{"compound": "LuAlB₂O₆", "space_group": "R-3, No. 148", "method": "r2SCAN meta-GGA", "C33 [GPa]": 244.6, "C44 [GPa]": 86.20, "Poisson's ratio ν_H in the Hill approximation": 0.280, "polycrystalline longitudinal sound velocity [km/s]": 7.592, "transverse acoustic velocity v_T in polycrystalline form [km/s]": 4.195, "Debye temperature from elastic constants [K]": 657.0}
{"compound": "Sc₅Ag₄Al", "space_group": "P4/mmm, No. 123", "method": "r2SCAN meta-GGA", "C33 [GPa]": 113.7, "C44 [GPa]": 55.81, "Poisson's ratio ν_H in the Hill approximation": 0.317, "polycrystalline longitudinal sound velocity [km/s]": 4.868, "transverse acoustic velocity v_T in polycrystalline form [km/s]": 2.520, "Debye temperature from elastic constants [K]": 310.4}
{"compound": "ZrNi4S4", "space_group": "I-42m", "method": "r2SCAN meta-GGA", "C33 [GPa]": 140.0, "C44 [GPa]": 21.73, "Poisson's ratio ν_H in the Hill approximation": 0.400, "polycrystalline longitudinal sound velocity [km/s]": 5.237, "transverse acoustic velocity v_T in polycrystalline form [km/s]": 2.135, "Debye temperature from elastic constants [K]": 282.0}
{"compound": "La₂PtNi₃", "space_group": "R-3m, No. 166", "method": "DFT (PBEsol)", "C33 [GPa]": 196.7, "C44 [GPa]": 43.43, "Poisson's ratio ν_H in the Hill approximation": 0.346, "polycrystalline longitudinal sound velocity [km/s]": 4.199, "transverse acoustic velocity v_T in polycrystalline form [km/s]": 2.040, "Debye temperature from elastic constants [K]": 266.6}
{"compound": "Li3VSSe3", "space_group": "R3m", "method": "r2SCAN meta-GGA", "C33 [GPa]": 15.81, "C44 [GPa]": 9.70, "Poisson's ratio ν_H in the Hill approximation": 0.291, "polycrystalline longitudinal sound velocity [km/s]": 2.704, "transverse acoustic velocity v_T in polycrystalline form [km/s]": 1.468, "Debye temperature from elastic constants [K]": 159.3}
{"compound": "V₃Pt₅", "space_group": "P4/mmm, No. 123", "method": "r2SCAN meta-GGA", "C33 [GPa]": 401.7, "C44 [GPa]": 114.3, "Poisson's ratio ν_H in the Hill approximation": 0.301, "polycrystalline longitudinal sound velocity [km/s]": 5.020, "transverse acoustic velocity v_T in polycrystalline form [km/s]": 2.677, "Debye temperature from elastic constants [K]": 366.5}
{"compound": "NbMoSi2C4", "space_group": "P3m1", "method": "DFT (PBEsol)", "C33 [GPa]": 396.9, "C44 [GPa]": 45.24, "Poisson's ratio ν_H in the Hill approximation": 0.331, "polycrystalline longitudinal sound velocity [km/s]": 7.853, "transverse acoustic velocity v_T in polycrystalline form [km/s]": 3.946, "Debye temperature from elastic constants [K]": 578.2}
{"compound": "Ta₄FeIr₃", "space_group": "I4/mmm, No. 139", "method": "DFT (PBEsol)", "C33 [GPa]": 446.1, "C44 [GPa]": 119.3, "Poisson's ratio ν_H in the Hill approximation": 0.356, "transverse acoustic velocity v_T in polycrystalline form [km/s]": 2.212, "Debye temperature from elastic constants [K]": 298.9}
{"compound": "CuInSiTe₄", "space_group": "I-4, No. 82", "method": "PBEsol+D3(BJ)", "C33 [GPa]": 49.12, "C44 [GPa]": 29.43, "Poisson's ratio ν_H in the Hill approximation": 0.307, "polycrystalline longitudinal sound velocity [km/s]": 3.283, "transverse acoustic velocity v_T in polycrystalline form [km/s]": 1.733, "Debye temperature from elastic constants [K]": 187.1}
{"compound": "SrPdF₆", "space_group": "R-3, No. 148", "method": "DFT-LDA", "C33 [GPa]": 66.59, "C44 [GPa]": 21.68, "Poisson's ratio ν_H in the Hill approximation": 0.401, "polycrystalline longitudinal sound velocity [km/s]": 3.665, "transverse acoustic velocity v_T in polycrystalline form [km/s]": 1.491, "Debye temperature from elastic constants [K]": 211.8}
{"compound": "MnIn₂", "space_group": "P4/mmm, No. 123", "method": "r2SCAN meta-GGA", "remark": "doubtful", "C33 [GPa]": 100.3, "Poisson's ratio ν_H in the Hill approximation": 0.233}
{"compound": "carbon dioxide (CO₂)", "space_group": "P4₂/mnm, No. 136", "system": "at 4 GPa", "experiment": "CO2 (Pa-3) at ambient pressure: Poisson's ratio = 0.26 (80 K)", "method": "rVV10", "C33 [GPa]": 48.81, "C44 [GPa]": 18.81, "Poisson's ratio ν_H in the Hill approximation": 0.359}
{"compound": "zirconium(IV) telluride (ZrTe₂)", "space_group": "P6₃mc, No. 186", "method": "rVV10", "C33 [GPa]": 41.53, "C44 [GPa]": 8.40, "Poisson's ratio ν_H in the Hill approximation": 0.277}
{"compound": "NbNi₇", "space_group": "P-6m2, No. 187", "method": "r2SCAN meta-GGA", "C33 [GPa]": 396.7, "C44 [GPa]": 65.88, "Poisson's ratio ν_H in the Hill approximation": 0.338, "polycrystalline longitudinal sound velocity [km/s]": 6.004, "transverse acoustic velocity v_T in polycrystalline form [km/s]": 2.968, "Debye temperature from elastic constants [K]": 442.7}
{"compound": "SrHfTeO₆", "space_group": "P312, No. 149", "method": "r2SCAN meta-GGA", "C33 [GPa]": 99.20, "C44 [GPa]": 40.96, "Poisson's ratio ν_H in the Hill approximation": 0.295, "polycrystalline longitudinal sound velocity [km/s]": 5.132, "transverse acoustic velocity v_T in polycrystalline form [km/s]": 2.769, "Debye temperature from elastic constants [K]": 375.6}
{"compound": "ordered AlAs₀.₈Sb₀.₂", "space_group": "I-4, No. 82", "method": "r2SCAN meta-GGA", "C33 [GPa]": 110.0, "C44 [GPa]": 54.33, "Poisson's ratio ν_H in the Hill approximation": 0.254, "H_V (empirical estimate) [GPa]": 6.364, "polycrystalline longitudinal sound velocity [km/s]": 5.767, "transverse acoustic velocity v_T in polycrystalline form [km/s]": 3.314}
{"compound": "Au3NO3Se", "space_group": "R3c", "method": "r2SCAN meta-GGA", "C33 [GPa]": 81.90, "C44 [GPa]": 20.17, "Poisson's ratio ν_H in the Hill approximation": 0.384, "polycrystalline longitudinal sound velocity [km/s]": 2.867, "transverse acoustic velocity v_T in polycrystalline form [km/s]": 1.245, "Debye temperature from elastic constants [K]": 166.9}
{"compound": "Pd4Ag2ZnGa", "space_group": "P4/mmm", "system": "on the lattice of Pd4Ag2ZnHg", "method": "DFT (PBEsol)", "C33 [GPa]": 142.8, "C44 [GPa]": 64.44, "Poisson's ratio ν_H in the Hill approximation": 0.333, "polycrystalline longitudinal sound velocity [km/s]": 4.113, "transverse acoustic velocity v_T in polycrystalline form [km/s]": 2.059, "Debye temperature from elastic constants [K]": 275.7}
{"compound": "W₃Si₂", "space_group": "P4/mbm, No. 127", "system": "on the lattice of Nb3Si2", "method": "HSE06 hybrid DFT", "C33 [GPa]": 203.1, "C44 [GPa]": 111.7, "Poisson's ratio ν_H in the Hill approximation": 0.348, "polycrystalline longitudinal sound velocity [km/s]": 4.408, "transverse acoustic velocity v_T in polycrystalline form [km/s]": 2.127, "Debye temperature from elastic constants [K]": 284.4}
{"compound": "CaMgAuSi₂", "space_group": "I-4m2, No. 119", "system": "on the lattice of SrMgAuSi2", "method": "r2SCAN meta-GGA", "C33 [GPa]": 144.4, "C44 [GPa]": 47.46, "Poisson's ratio ν_H in the Hill approximation": 0.228, "polycrystalline longitudinal sound velocity [km/s]": 4.756, "transverse acoustic velocity v_T in polycrystalline form [km/s]": 2.824, "Debye temperature from elastic constants [K]": 340.5}
{"compound": "TiZnPb₂", "space_group": "P4/mmm, No. 123", "method": "WC", "C33 [GPa]": 121.0, "C44 [GPa]": 22.64, "Poisson's ratio ν_H in the Hill approximation": 0.379, "polycrystalline longitudinal sound velocity [km/s]": 3.099, "transverse acoustic velocity v_T in polycrystalline form [km/s]": 1.367, "Debye temperature from elastic constants [K]": 165.0}
{"compound": "Ta₄RhNi", "space_group": "I422, No. 97", "method": "DFT (PBEsol)", "C33 [GPa]": 416.1, "C44 [GPa]": 84.17, "Poisson's ratio ν_H in the Hill approximation": 0.350, "polycrystalline longitudinal sound velocity [km/s]": 4.737, "transverse acoustic velocity v_T in polycrystalline form [km/s]": 2.278, "Debye temperature from elastic constants [K]": 302.8}
{"compound": "RbKHfCl₆", "space_group": "I-4, No. 82", "method": "DFT (PBEsol)", "C33 [GPa]": 16.06, "C44 [GPa]": 3.60, "Poisson's ratio ν_H in the Hill approximation": 0.322, "polycrystalline longitudinal sound velocity [km/s]": 2.228, "transverse acoustic velocity v_T in polycrystalline form [km/s]": 1.141, "Debye temperature from elastic constants [K]": 124.8}
{"compound": "Ac2CrAlO6", "space_group": "P4/mmm", "method": "DFT (PBEsol)", "remark": "not the ground state", "C33 [GPa]": 365.3, "C44 [GPa]": 126.4, "largest atomic spin magnetic moment [μB]": 2.386, "Poisson's ratio ν_H in the Hill approximation": 0.242, "polycrystalline longitudinal sound velocity [km/s]": 6.376, "transverse acoustic velocity v_T in polycrystalline form [km/s]": 3.720}